Calculated properties

[PBEsol] Ni2CuAl(110) [Pmm2, no. 25], 8.3 Å film: work function = 4.85 eV
[optB88-vdW] TaS2 (tantalum disulphide) [R-3m, no. 166], ultrathin sheet, 1 layer: work function = 5.20 eV [measured: TaS2 (P63/mmc): work function = 5.6 eV]
[PBEsol] HfNiSi2(100) [Pmn2_1, no. 31], 5.8 Å film: work function = 4.19 eV
[PBEsol] MoB [I41/amd], (110) surface, 6.6 Å film: work function = 4.76 eV
[RPBE+SOC] V3Ga [Cmmm], (010) surface, 4.2 Å film: work function = 4.35 eV
[PW91] MnP-type palladium monosilicide(100) [Pnma, no. 62], 8.4 Å film: work function = 4.84 eV
[PBE] GaAl3(010) [C2/m, no. 12], 11.7 Å film: work function = 4.18 eV
[PBE] hcp Ru [P63/mmc], (10-10) surface, 11.8 Å film: work function = 4.79 eV [measured: work function = 4.6 eV (single crystal, (10-10) face, recommended from several methods)]
[PBEsol] orthorhombic ruthenium diboride(100), 7.1 Å film: work function = 4.98 eV
[PBEsol] Si3CGe2(100) [I-4m2, no. 119], 7.2 Å film: work function = 4.73 eV
[PBEsol] CoNiSi4(100) [C2/m, no. 12], 12.3 Å film: work function = 4.93 eV
[PBE] Cu3Sb (copper(I) antimonide), (100)-oriented slab, about 9 Å thick, with Li for the outermost Cu: work function = 3.62 eV